DFT results

- ClHOSr [#186], +2.25% biaxial strain in the (11-20) plane, other dimensions held: MS-PBEl elastic strain energy 3.525 meV per atom, average in-plane stress (tensile positive) 1.436 GPa
- C₆H₆B₂F₂O₄ [#2]: rVV10 mean atomic volume 9.2 A^3/atom; vs observed: volume 9.34 Å³/atom (100 K, diffraction)